Calculations on D022 zirconium trialuminide in I4/mmm with PET-MAD-S 1.6 (machine-learned potential) yield a formation energy of -0.51 eV/atom. Experimentally, ZrAl3 (D023 tetragonal (tI16), I4/mmm) has a formation enthalpy of -206.4 kJ/mol (298 K, solution calorimetry in liquid Al).
With GGA-PBE, we obtain for ordered TiReS3.5Se0.5 in P3m1 (remark: doubtful: it includes the strain energy of another functional's geometry) a formation energy of -0.68 eV/atom.